DFT results

compound, space group, case, theory, remark, result, experiment
Si5C2N4, Cmc21, -, HSE06, -, enthalpy of formation -0.76 eV atom⁻¹, -
tetragonal K2Cu3Se3, P4/nmm, -, r²SCAN+rVV10, -, "plasma energy (minimum over polarisation directions) 0.43 eV; Ep,mid/Ep,max of the three principal plasma energies 1; solar absorptance of a flat surface 75 %; T_vis (daylight, 10 nm thick film) 78 %; −Re(ε)/Im(ε) at a wavelength of 633 nm 0.00; reflectivity at 633 nm 18 %", -
tetragonal Sn2Ge, P4_2/ncm, temperature: 300, HSE06, -, c-axis κl at T = 300 K obtained by solving the BTE at the HSE06 level 15.18 W/(m·K), -
triclinic K4TeO5, P-1, -, r²SCAN, -, magnetic moment per atom 0.00 μB per atom, -
tetragonal AgAl2SbTe2, I-4m2, -, r²SCAN+rVV10, -, G-modulus 20 GPa; Young's modulus 53 GPa, -
zinc-blende ScN, -, -, r²SCAN, -, volumetric mass density 3.39 g/cm^3; cohesive energy per atom 6.24 eV atom⁻¹, "ScN (Fm-3m): density = 4.298 g/cm³ (X-ray); ScN (rock-salt, Fm-3m): cohesive energy = 6.7 eV per atom"
orthorhombic KGaSb4, Pnma, "temperature: 600, bands: hse06, carriers: holes, doping: 19", r²SCAN's bands fitted to HSE06's (with spin-orbit coupling), -, HSE06+SOC band gap of the bands used 0.75 eV, -
Ba3ZrS5, P4/mmm, (001) surface, r²SCAN+rVV10, -, surface energy 0.48 J m-2, -
orthorhombic Ba2CuO3, Immm, -, r²SCAN+U, without LO-TO splitting, top zone-centre optical mode 441 1/cm, -
RhPS, P213, -, r²SCAN+rVV10, -, magnetic moment per atom 0.00 μB per atom, -
Hf2TiTc, Fm-3m, -, PBEsol, -, G-modulus 45 GPa; Young's modulus 123 GPa, -
rock-salt SnSe, Fm-3m, -, r²SCAN+rVV10, -, cell volume per atom 26.8 A^3/atom, volume = 27.27 Å³/atom (diffraction)
monoclinic ZrMo2O8, C2/m, -, an optimally tuned hybrid (PBE-based), -, tuned fraction of short-range exact exchange 21.8 %; mean-square spread of the Wannier orbital chosen for optimal tuning 1.10 Å², -
ZnGa2GeP4, I-42m, temperature: 400, HSE06, -, c-axis κl at T = 400 K obtained by solving the BTE at the HSE06 level 39.85 W/(m·K), -
monoclinic ordered MgIn2Se1.5S2.5, Cm, -, r²SCAN, -, r2SCAN-calculated ε_inf 6.07, -
hexagonal Sb2Te, P-3m1, (01-11) face, r²SCAN+D4, -, surface energy 0.43 J m-2, -